DFT results

Sc2Se2S (space group C2/m) by r²SCAN+rVV10 => density 4.08 g/cm³, energy above competing phases 7 meV/atom, cohesive energy 5.43 eV/atom
Co6Sn2B (cobalt tin boride) (space group Fm-3m) by DFT (r2SCAN) => computed band gap once filled with H 0.00 eV
La3Ni4Ge4 (lanthanum nickel germanide) (space group Immm) by the RPA on formation and cohesion (on r²SCAN's orbitals) => formation energy by the RPA -0.70 eV per atom
Ni2B (nickel boride) (space group I4/mcm), (3 1 2) facet, spin-restricted by DFT (r2SCAN) => surface energy 2.5 J/m2
YBiTe3 (yttrium bismuth telluride) (space group R3m) by r²SCAN+rVV10 => mass that the first step takes up as O2 1.4 %
V3C (vanadium carbide) (space group P6322), (10-11) facet by DFT (r2SCAN) => surface energy 2.8 J/m2
TlSe-type InGaSe2 (space group I4/mcm), (1 1 0) facet by DFT (r2SCAN) => ionization energy 4.8 eV
Pd5P (palladium phosphide) (space group C2/m), (2 0 -3) facet by DFT (r2SCAN) => surface energy 1.3 J/m2
Sb (space group I-43m) by derived from diffusion Monte Carlo on cohesion (with LDA's fixed nodes) and from the RPA on formation and cohesion (on r²SCAN's orbitals) => shortfall of the RPA's cohesive energy -0.09 eV per atom
Mg2ZnO3 (magnesium zinc oxide) (space group Imm2) by r²SCAN+rVV10 => net magnetic moment 0.0 μB/atom
Ag2MgSnS4 (silver magnesium tin sulfide) (space group P-42m), (0 0 1) facet by DFT (r2SCAN) => surface energy 0.3 J/m2
NbGe2 (niobium germanide) (space group P6222) by DFT (r2SCAN) => density 8.15 g/cm³, energy above competing phases -35 meV/atom, cohesive energy 5.05 eV/atom, states at Fermi level 0.47 per eV per atom; vs measured: density = 8.2 g/cm³ (CrSi2 type, x-ray density)
CaFe3Ti4O12 (calcium iron titanium oxide) (space group Im-3) by DFT (HSE06) => band gap of the HSE06 run from which G0W0 starts 2.03 eV
Ho3O4Cl (space group Cmcm) by hybrid DFT (HSE06) (remark: 4f levels left out) => computed band gap 5.7 eV
NiIrSi (nickel iridium silicide) (space group Pnma), double counting: fixed, bands: pbesol, kelvin: 600 by PBEsol+DMFT at 600 K with a fixed double counting => magnetic ions' share of the states at the poorer edge of the gap by DMFT, taken as 0 if there is no gap or a wide band sets it 0.00 %
Hg3Te2Br2 (space group I213) by r²SCAN+rVV10 => net magnetic moment 0.0 μB/atom
MgHgO2 (space group R-3m) by hybrid DFT (HSE06) => computed least direct gap 3.68 eV
orthorhombic MgGeN2 (space group Pna21) by hybrid DFT (HSE06) => computed band gap 4.1 eV; vs measured: MgGeN2 (Pna21): band gap = 4.28 eV (film, optical transmittance)
hübnerite (MnWO4) by r²SCAN+U => largest atomic moment 4.18 μB, magnetisation 0.00 T, lead of parallel spins over the best other order -6 meV per magnetic atom; vs measured: ordered moment = 4.6 μB (for Mn, at a low temperature, by neutron powder diffraction, on a polycrystal)
MgB4 (magnesium boride) (space group Pnma) by derived from r²SCAN and from diffusion Monte Carlo on cohesion (with LDA's fixed nodes) => cohesive energy per volume by diffusion Monte Carlo 0.592 eV/Å³
MoSi2-type Ti2Pd (space group I4/mmm) by DFT (r2SCAN) => bulk modulus 152 GPa
Sr4Ti3Nb2O15 (strontium titanium niobium oxide) (space group R-3m) by GW (G₀W₀@r²SCAN) => computed band gap 3.4 eV
MgTa2N3 (magnesium tantalum nitride) (space group P63/mcm), (21-30) facet by DFT (r2SCAN) => surface energy 2.5 J/m2
ThSe (space group Fm-3m) by DFT-PBEsol => shear modulus 30 GPa, Young's modulus 83 GPa